Benchmark for α-Mg3Bi2 (P-3m1)

### Longitudinal speed of sound
| source | value | notes |
|---|---|---|
| BLYP+D3(BJ) | 3.397 km/s | calculated |
| SevenNet-l3i5+D3(BJ) (machine-learned potential) | 3.172 km/s | calculated |
| SevenNet-0 (machine-learned potential) | 2.719 km/s | calculated |
| DFT (r2SCAN) | 3.297 km/s | calculated |
| PET-OMat-S+D3(BJ) (machine-learned potential) | 3.29 km/s | calculated |
| DFT-LDA | 3.28 km/s | calculated |
| DFT (PBEsol) | 3.21 km/s | calculated |
| DFT (PBE) | 3.107 km/s | calculated |
| PET-OMAD-S (machine-learned potential) | 3.196 km/s | calculated |
| PET-OMat-S (machine-learned potential) | 3.112 km/s | calculated |
| PBEsol+SOC | 3.073 km/s | calculated |
| r2SCAN+rVV10 | 3.36 km/s | calculated |
| expt. | 3.12 km/s | polycrystal, resonant ultrasound spectroscopy |

### Young's modulus
| source | value | notes |
|---|---|---|
| DFT (PBE) | 38 GPa | calculated |
| SevenNet-l3i5+D3(BJ) (machine-learned potential) | 27.58 GPa | calculated |
| PBE+D3 | 47.2 GPa | calculated |
| DFT (r2SCAN) | 45 GPa | calculated |
| DFT-LDA | 45 GPa | calculated |
| optB88-vdW | 39.1 GPa | calculated |
| RPBE | 34.9 GPa | calculated |
| hybrid DFT (HSE06) | 40 GPa | calculated |
| PBEsol+SOC | 36.29 GPa | calculated |
| PET-OMAD-S (machine-learned potential) | 42.76 GPa | calculated |
| DFT (PBEsol) | 41.76 GPa | calculated |
| r2SCAN0 | 45.6 GPa | calculated |
| vdW-DF-cx | 43.6 GPa | calculated |
| PBE0 | 41.7 GPa | calculated |
| expt. | 36 GPa | by resonant ultrasound spectroscopy |

### Bulk modulus
| source | value | notes |
|---|---|---|
| BEEF-vdW | 33.9 GPa | calculated |
| PBE0 | 41.3 GPa | calculated |
| OFR2 | 41.3 GPa | calculated |
| MS2 | 40.7 GPa | calculated |
| revPBE | 34.5 GPa | calculated |
| LAK | 34.31 GPa | calculated |
| RPA, on the r2SCAN+rVV10 structure | 44.1 GPa | calculated |
| hybrid DFT (HSE06) | 40.8 GPa | calculated |
| r2SCAN0 | 43.5 GPa | calculated |
| DFT (PBE) | 36.84 GPa | calculated |
| DFT (r2SCAN) | 41 GPa | calculated |
| SevenNet-l3i5+D3(BJ) (machine-learned potential) | 46.45 GPa | calculated |
| DFT-LDA | 43.19 GPa | calculated |
| PET-OMAD, Reuss's bound at 300 K, on a structure that the potential relaxed and DFT didn't | 36.4 GPa | calculated |
| expt. | 37 GPa | trigonal CaAl2Si2-type, 300 K, equation of state fit to powder XRD |

### Formation energy
| source | value | notes |
|---|---|---|
| PBE0 | -0.335 eV/atom | calculated |
| OFR2 | -0.259 eV/atom | calculated |
| revPBE | -0.22 eV/atom | calculated |
| DFT (r2SCAN) | -0.317 eV/atom | calculated |
| DFT (PBEsol) | -0.24 eV/atom | calculated |
| BLYP+D3(BJ) | -0.272 eV/atom | calculated |
| PW91 | -0.237 eV/atom | calculated |
| hybrid DFT (HSE06) | -0.321 eV/atom | calculated |
| optB88-vdW | -0.285 eV/atom | calculated |
| SevenNet-l3i5 (machine-learned potential) | -0.189 eV/atom | calculated |
| DFT-LDA | -0.269 eV/atom | calculated |
| LAK | -0.129 eV/atom | calculated |
| DFT (PBE) | -0.217 eV/atom | calculated |
| PBE+D3(BJ) | -0.214 eV/atom | calculated |
| expt. | -132 kJ/mol, or -0.273 eV/atom | formation enthalpy, 298 K, Knudsen effusion mass spectrometry |
| expt. | -155 kJ/mol, or -0.321 eV/atom | formation enthalpy, La2O3 type (D5_2), 298 K |

### Debye temperature
| source | value | notes |
|---|---|---|
| PBEsol+SOC | 167.7 K | calculated |
| DFT-LDA | 181.6 K | calculated |
| SevenNet-0 (machine-learned potential) | 142.6 K | calculated |
| PET-OMat-S (machine-learned potential) | 161.5 K | calculated |
| DFT (r2SCAN) | 187.2 K | calculated |
| DFT (PBE) | 169.1 K | calculated |
| BLYP+D3(BJ) | 202.3 K | calculated |
| SevenNet-l3i5+D3(BJ) (machine-learned potential) | 143.9 K | calculated |
| PET-OMAD-S (machine-learned potential) | 182.8 K | calculated |
| PET-OMat-S+D3(BJ) (machine-learned potential) | 175.4 K | calculated |
| r2SCAN+rVV10 | 194 K | calculated |
| DFT (PBEsol) | 178.9 K | calculated |
| expt. | 175 K | single crystal, calorimetric, T^3 term of low-temperature heat capacity |

### Transverse speed of sound
| source | value | notes |
|---|---|---|
| BLYP+D3(BJ) | 1.822 km/s | calculated |
| DFT (PBE) | 1.547 km/s | calculated |
| PBEsol+SOC | 1.519 km/s | calculated |
| SevenNet-l3i5+D3(BJ) (machine-learned potential) | 1.289 km/s | calculated |
| DFT (r2SCAN) | 1.703 km/s | calculated |
| DFT (PBEsol) | 1.619 km/s | calculated |
| r2SCAN+rVV10 | 1.76 km/s | calculated |
| PET-OMat-S (machine-learned potential) | 1.475 km/s | calculated |
| SevenNet-0 (machine-learned potential) | 1.311 km/s | calculated |
| DFT-LDA | 1.634 km/s | calculated |
| PET-OMat-S+D3(BJ) (machine-learned potential) | 1.577 km/s | calculated |
| PET-OMAD-S (machine-learned potential) | 1.657 km/s | calculated |
| expt. | 1.52 km/s | - |
| expt. | 1.522 km/s | polycrystal, resonant ultrasound spectroscopy |